DFT results

crystal  symmetry  case  theory  remark  magnetic moment per atom [μ_B/atom]  measured
Fe6 Ge4 Li1  R3̄m  (0001) face, 19.2 Å slab  PBEsol  doubtful  0.93  -
2H-BaMnO₃  P6₃/mmc  (112̄0) face, 8.6 Å slab  PBE  not the ground state  0.58  -
CsCl-type VFe  -  (110) face, 8.0 Å slab  PBEsol  -  0.06  -
NiFe  P4/nmm  (110) surface, 3.5 Å film  LDA  -  1.81  -
cubic perovskite BaRuO₃  Pm3̄m  -  HSE06  doubtful  0.43  saturation moment per atom 0.16 μB (3C cubic perovskite)
Cr1 I2  Cmc2₁  two-dimensional crystal, 4-layer slab  PBE+D3(BJ)  -  1.33  -
Co5 Fe1  P6̄m2  (112̄0) face, 7.4 Å slab  PBEsol  -  1.85  -
Co3 Fe3 Ni3 Pd2 Pt1  Pm  -  r2SCAN  -  1.45  -
Ir1 Ru2  -  slab model of the (0001) surface, thickness ≈ 13 Å, indexed as {111} in the underlying cubic cell, Co substituted for the outermost Ru  PW91  -  0.60  -
Co1 Fe2 Rh1  Cmcm  (001) face, 6.2 Å slab  PBE  -  2.16  -
half-Heusler MnNiAs  -  (110) face, 6.0 Å slab  LDA  -  1.31  -
Co2 Ir1 Ni1  -  slab model of the (100) surface, t_film ≈ 10 Å, surface ∥ parent {100}_tet, Rh replacing the outermost Co  PBE  -  1.05  -